Computed values

As measured, unstrained LaAlO3 (R-3c) has a band gap of 5.6 eV (single crystal, optical measurement). With HSE06@PBE, we obtain for cubic perovskite LAO ((001)-plane biaxial strain: +2.4%, cell clamped out of plane) a calculated VBM–CBM gap of 4.85 eV.
With DFT (PBE), we obtain for Hf2SrBaO6 (Fm-3m) (-1% (111) biaxial strain) a calculated VBM–CBM gap of 3.59 eV.